First-principles data

Task: estimate the PBE result for ordered Si0.875Ge0.125 (P-43m, no. 215).
Answer: K_0 85 GPa

Task: estimate the PBEsol result for Al5 Ni1 (P4/mmm, no. 123).
Answer: K_0 100 GPa

Task: estimate the PET-OMAD-S (machine-learned potential) result for KF (potassium fluoride) (Fm-3m, no. 225).
Answer: K_0 31 GPa
Measurements on it find a bulk modulus of 30.22 GPa (NaCl structure, ultrasonic).

Task: estimate the PBE result for fcc calcium metal (Fm-3m, no. 225).
Answer: K_0 18 GPa
As measured, it has a bulk modulus of 17.16 GPa (298 K).

Q: What does LDA give for Au2 Pt1 Sc3 (P-3m1, no. 164)?
A: The K_0 is 140 GPa.

Task: estimate the PBEsol result for NaHF2 (R-3m).
Answer: K_0 35 GPa

Q: What does PBEsol give for ordered Sr0.5Ca0.5Te (P4/mmm, no. 123)?
A: The K_0 is 38 GPa.

Q: What does PBEsol give for Ca1 Cd3 O4 (Pm-3m, no. 221)?
A: The K_0 is 137 GPa.

Q: What does PBEsol give for Ag2 Au1 In1 (P4/mmm, no. 123)?
A: The K_0 is 115 GPa.

Q: What does PBEsol give for Ag (Fm-3m)?
A: The K_0 is 121 GPa.
Measurements on it find a bulk modulus of 101 GPa.

Q: What does PBEsol give for Hf2TiNbN4 (I-4m2)?
A: The K_0 is 295 GPa.

Q: What does PBEsol give for zincblende cadmium monosulfide (F-43m, no. 216)?
A: The K_0 is 60 GPa.
When CdS (P63mc) is measured, the bulk modulus is 62 GPa.